Computed values

Ta4WMo (P4/mmm), (110) surface, 4.5 Å film
functional: PBEsol+DMFT
largest paramagnetic-state d-shell local moment at long times: 0.110 μ_B
largest instantaneous d-electron local moment: 1.742 μ_B
effective mass enhancement: 1.013

LaAuAs(11-20) surface (P63/mmc), 4.4-Å-thick slab
functional: N12
remark: doubtful: it includes the strain energy of another functional's geometry
E_surf: 0.80 J/m2

TaIr2Cu(100) surface (I4/mmm), 4.0-Å-thick slab
functional: PBEsol
work function: 5.14 eV

LuCuO3 (Pnma), (100) surface, 12.2 Å film
functional: HSE12s+SOC
calculated min. direct gap: 2.210 eV

WTiSiGe3(100) surface (C2), 10.5-Å-thick slab
functional: HSE06
electronic density of states near the Fermi level (within about 0.2 eV): 0.356 states/eV per atom

Ir4Ni(100) surface (I4/m), 11.9-Å-thick slab
functional: vdW-DF-cx
remark: doubtful: it includes the strain energy of another functional's geometry
E_surf: 3.72 J/m2

Sr2AgCu3Sb4 (P-4m2), neutral Cu on the Sb site (site 3 of 3), 40-atom simulation cell
functional: PBEsol
electronic density of states near the Fermi level (within about 0.4 eV): 0.303 states/eV per atom

InGa6P7 (R3m), neutral vacant Ga site (site 5 of 6), 42-atom simulation cell
functional: r2SCAN+D4
remark: doubtful: the moment doesn't fit the electron count, so bands are partly filled on this k-mesh
cell spin magnetic moment: 2.111 μ_B
largest local spin magnetic moment μ_spin: 0.325 μ_B

HfZrBi (Pnma), substitutional Pb on the Bi site, substituted fraction x = 1/8
functional: PBEsol
electronic density of states near the Fermi level (within about 0.4 eV): 0.829 states/eV per atom

CrPd8(100) surface (I4/mmm), 8.2-Å-thick slab
functional: r2SCAN
remark: not the ground state
E_surf: 1.85 J/m2

U2Rh2In (P4/mbm)
functional: BEEF-vdW
net spin moment: 0.76 μB per atom

CdZnSeTe (I212121), substitutional Bi on the Se site (site 2 of 2), substituted fraction x = 1/8
functional: SCAN0
remark: doubtful
cell spin magnetic moment: 0.000 μ_B
largest local spin magnetic moment μ_spin: 0.000 μ_B

FeCoPtNi (R3m)
functional: r2SCAN
formation enthalpy: -0.01 eV/atom

In3Ga3S2Se4 (P3m1), Cl substituting for Se (site 1 of 4), 1 in 12
functional: r2SCAN+D3(BJ)-ATM
remark: doubtful
calculated maximum gap around the Fermi energy: 0.784 eV

Ni6CuGe (P-6m2), substitutional Pt on the Ni site (site 1 of 2), substituted fraction x = 1/18
functional: HSE06
remark: doubtful: the cells may be in different spin or electronic states, so their differences needn't come from the stated change
electronic density of states near the Fermi level (within about 0.4 eV): 0.278 states/eV per atom
spin polarization around the Fermi energy: -17.00 %
cell spin magnetic moment: 13.33 μ_B
largest local spin magnetic moment μ_spin: 0.958 μ_B

BaCu2GeSe4 (P3121), Hg substituting for Cu, 1 in 6
functional: HSE06
calculated maximum gap around the Fermi energy: 0.864 eV
calculated gap between the highest occupied and lowest unoccupied levels: 0.000 eV
experimental value: undoped BaCu2GeSe4 (P3121): band gap = 1.88 eV (powder)